Calculated properties

1. TaNb<sub>2</sub>Al<sub>9</sub> (space group No. 71): MACE-MPA-0 (machine-learned potential) formation energy from the elements -0.41 eV/atom
2. W<sub>3</sub>MoO<sub>12</sub> (space group No. 8), N<sub>O</sub> (site 6 of 7), N doping level: 8.33%: DFT-r2SCAN lattice constant c 3.897 angstrom
3. MgI<sub>2</sub>, Mg<sub>I</sub><sup>0</sup> in a sheet, calculated in a cell of 36 atoms: DFT (LDA) (remark: doubtful: a missing or small moment may come from starting with too little spin, or none) WF 3.42 eV
4. Mg<sub>4</sub>ZnO<sub>5</sub>(001) surface (space group No. 71), d<sub>slab</sub> = 14.9 Å: RPBE electron affinity (EA) 2.10 eV
5. HfZrO4 (space group P21/c), (001) surface, 8.0 Å film: SevenNet-0 (machine-learned potential) specific surface energy 1.29 J/m2
6. TiSnS<sub>2</sub>Se<sub>2</sub> (space group No. 12): DFT-PBE DOS within ~0.2 eV of E<sub>F</sub> 0.282 states/eV per atom
7. BiSbI<sub>6</sub> (space group No. 148): PBE+D3 (remark: doubtful: it includes the strain energy of another functional's geometry) formation energy from the elements -0.70 eV/atom
8. InPb (space group No. 12): DFT-PBEsol calculated E<sub>g</sub> 0.00 eV [experimental value: InPb (phase not stated): band gap = 0 eV (a metal, no gap)]
9. HfZrGe<sub>2</sub>O<sub>8</sub> (space group No. 82): DFT (LDA) (remark: doubtful: it includes the strain energy of another functional's geometry) formation energy from the elements -2.97 eV/atom
10. CoPdAs (space group Pnma), (010) surface, 5.5 Å film: DFT-PBE average nearest-neighbor distance 2.385 angstrom, slab thickness between the outermost nuclei 3.945 angstrom, minimum distance between any two atoms 2.290 angstrom
11. wurtzite CdSe (space group No. 186), Te<sub>Se</sub>, 1/18 substitution: DFT-PBE substitution energy 0.43 eV
12. Bi<sub>5</sub>Si<sub>3</sub> (space group No. 221): MS2 (remark: doubtful) DOS within ~0.4 eV of E<sub>F</sub> 0.496 states/eV per atom
13. Tl<sub>4</sub>V<sub>2</sub>O<sub>7</sub>(10-10) surface (space group No. 164), d<sub>slab</sub> = 5.3 Å: DFT-r2SCAN IP 6.12 eV
14. BiSbSeTe<sub>2</sub>, 2D sheet: SCAN hole effective mass (harmonic mean over directions) 0.478 m_e
15. AsSb<sub>3</sub>STe<sub>2</sub>Se<sub>3</sub> (space group No. 8), Ge<sub>Sb</sub> (next to 2 S, 2 Se and 1 Te), 1/9 substitution: DFT-PBE (remark: doubtful: it includes the strain energy of another functional's geometry) substitution energy 0.35 eV
16. TaS<sub>2</sub> (space group No. 166), Cl<sub>S</sub> (site 2 of 2), 1/16 substitution: PBE+D3(BJ) lattice parameter along the a axis 3.350 angstrom, lattice constant c 35.23 angstrom, average distance from the impurity site to the 3 nearest atoms 2.606 angstrom, relative change in volume per atom 1.376 %
17. Mg<sub>3</sub>Zn<sub>2</sub>O<sub>5</sub>, film, in (100) orientation,, approximately 13 Å thick, {211} in cubic notation, with cadmium replacing the outermost zinc: DFT-PBEsol WF 5.31 eV
18. ε-InSe, 2D sheet, 2L: r2SCAN+rVV10 electron affinity (EA) 4.47 eV [experimental value: InSe (layered, R3m): electron affinity = 4.45 eV (few layers)]
19. Ga<sub>2</sub>TeSe, 2D sheet: DFT-PBEsol (remark: doubtful) electron affinity (EA) 4.44 eV
20. Pt<sub>3</sub>S<sub>2</sub>Se<sub>4</sub>(010) surface (space group No. 8), d<sub>slab</sub> = 7.4 Å: DFT (LDA) specific surface energy 1.35 J/m2
21. Hf<sub>2</sub>Zr<sub>2</sub>C<sub>3</sub>N(11-20) surface (space group No. 166), d<sub>slab</sub> = 6.5 Å: PET-MAD-S 1.6 (machine-learned potential) specific surface energy 3.37 J/m2
22. alpha-W, Nb<sub>W</sub>, 1/32 substitution: SCAN DOS within ~0.4 eV of E<sub>F</sub> 0.401 states/eV per atom
23. B33 ZrNi (space group Cmcm), (010) surface, 14.8 Å film: EAM (force field) specific surface energy 2.03 J/m2
24. TiOCl (space group No. 59): r2SCAN+D3(BJ) V/N 16.1 Å3/atom [experimental value: volume = 17.14 Å³/atom (diffraction)]
25. B<sub>2</sub>AsN (space group No. 115): DFT-r2SCAN K<sub>0</sub> 206 GPa
26. CrMoCN (space group Pmm2), neutral O interstitial, 32-atom cell: DFT-PBE DOS within ~0.4 eV of E<sub>F</sub> 0.454 states/eV per atom, spin polarization P close to the Fermi level 2.05 %, largest single-site spin moment (m<sub>max</sub>) 0.148 μ_B
27. high-temperature LaBO<sub>3</sub>(010) surface, d<sub>slab</sub> = 7.7 Å: DFT-HSE06 calculated minimum direct energy gap 5.301 eV
28. GaAl<sub>2</sub>PAs<sub>2</sub> (space group No. 8), Te<sub>P</sub>, Te doping level: 16.7%: DFT-r2SCAN calculated largest E<sub>g</sub> near the Fermi energy 1.748 eV, calculated energy of the lowest unoccupied state relative to the highest occupied state 0.000 eV
29. chalcopyrite MgSiP<sub>2</sub>(110) surface, d<sub>slab</sub> = 4.1 Å: DFT-PBE specific surface energy 0.65 J/m2
30. GaAlAsP (space group Cm): revPBE+D3(BJ) (remark: doubtful: it includes the strain energy of another functional's geometry) GaAlAs<sub>2</sub>–GaAlP<sub>2</sub> mixing energy (Cm endmembers as reference) 1.347 meV/atom
31. TiMo<sub>3</sub>N<sub>2</sub> (space group No. 44), In<sub>Mo</sub> (site 3 of 3), In doping level: 16.7%: DFT-PBE lattice parameter along the a axis 4.206 angstrom, b lattice parameter 4.440 angstrom, lattice constant c 8.112 angstrom, average distance from the impurity site to the 3 nearest atoms 2.343 angstrom, relative change in volume per atom 4.928 %
32. SnGe<sub>3</sub>S<sub>4</sub> (space group No. 6), Ge<sub>Sn</sub><sup>0</sup>, calculated in a cell of 32 atoms: rev-vdW-DF2 calculated largest E<sub>g</sub> near the Fermi energy 1.066 eV, calculated energy of the lowest unoccupied state relative to the highest occupied state 1.066 eV [experimental value: Ge0.75Sn0.25S (Pnma): band gap = 1.4 eV (nanostructure, diffuse reflectance)]